First-principles data

According to r2SCAN+D3(BJ), TaNb3S8 in Imm2 (at 4.5 GPa) has a density of states within about 0.4 eV of the Fermi level of 0.644 states/eV per atom. According to PBEsol, Ti5Co2 in C2/c (-1% uniaxial strain along [010]) (remark: doubtful: the average over energy may be far from the value at the Fermi level itself, and can even change the other way) has a density of states within about 0.4 eV of the Fermi level of 1.074 states/eV per atom. According to PBEsol, La4Ni4Ge2AsP in Imm2 (+2.4% uniaxial strain along [010]) has a density of states within about 0.4 eV of the Fermi level of 0.735 states/eV per atom, an energy relative to the unstrained cell of 3.343 meV/atom and a uniaxial stress, positive in tension of 2.449 GPa. According to LDA, Zr8C4O in P-4m2 (+1.5% biaxial strain in the (001) plane) has a density of states within about 0.4 eV of the Fermi level of 0.578 states/eV per atom. According to r2SCAN, Ti3TaMn4 in Fmmm has a density of states within about 0.4 eV of the Fermi level of 1.087 states/eV per atom and an energy relative to the Pmmm order of -4.372 meV/atom. At the vdW-DF3-opt2 level, MoIr in Pmma shows a density of states within about 0.4 eV of the Fermi level of 0.681 states/eV per atom. According to r2SCAN, TaNbAu8Ag2 in P4/mmm has a density of states within about 0.4 eV of the Fermi level of 0.438 states/eV per atom. At the PBEsol level, tantalum disilicide (TaSi2) in Pnma shows a density of states within about 0.4 eV of the Fermi level of 0.434 states/eV per atom. At the r2SCAN level, AgIn2AsS4 in Pmn21 shows a density of states within about 0.4 eV of the Fermi level of 0.214 states/eV per atom. According to rev-vdW-DF2, CuSn2O3 in P4mm (+1.5% uniaxial strain along [110]) has a density of states within about 0.4 eV of the Fermi level of 0.312 states/eV per atom, an energy relative to the unstrained cell of 1.693 meV/atom and a uniaxial stress, positive in tension of 2.411 GPa. At the r2SCAN level, Ti2Nb4Ni9 in Cm shows a density of states within about 0.4 eV of the Fermi level of 0.902 states/eV per atom. When unstrained CuFeO2 (C2/m) is measured, the ordered moment is 4.17 μB (for Fe, 4 K, neutron powder diffraction). According to PBEsol, copper(I) ferrite (CuFeO2) in C2/m (+2.4% biaxial strain in the (001) plane) has a density of states within about 0.4 eV of the Fermi level of 0.634 states/eV per atom, a largest spin moment on one atom of 3.614 μB and a mean in-plane stress, positive in tension of 3.559 GPa.